Computed values

Ta2AsP (space group Imm2), [100] axis strained uniaxially by +0.75%; DFT (PBE); atomic volume 16.8 Å^3/atom
Nb3Ru2N5 (space group R-3m); r2SCAN meta-GGA; atomic volume 10.3 Å^3/atom
NdFeO3 (space group Pm-3m), at 15 GPa; rigid-ion Morse (force field) (remark: not the ground state); atomic volume 11.1 Å^3/atom [experiment: NdFeO3 (Pnma) at ambient pressure: volume = 11.82 Å³/atom (293 K, diffraction)]
NbPtSe4 (space group P2/m), at 6 GPa; PBE+D3(BJ); atomic volume 19.3 Å^3/atom
PbV3Mn4O12 (space group R-3); PBE+U; atomic volume 11.0 Å^3/atom
Li2ClI (space group R-3m); PET-MAD-S 1.6 (machine-learned potential); atomic volume 21.7 Å^3/atom
molysite (FeCl3) (space group R-3), [11-20] axis strained uniaxially by +2%; rVV10 (remark: not the ground state); atomic volume 23.4 Å^3/atom [experiment: unstrained FeCl3 (R-3): volume = 23.04 Å³/atom (diffraction)]
W4SSe7 (space group P3m1), under biaxial strain of -1% in the (0001) plane; GFN1-xTB (tight binding); atomic volume 18.3 Å^3/atom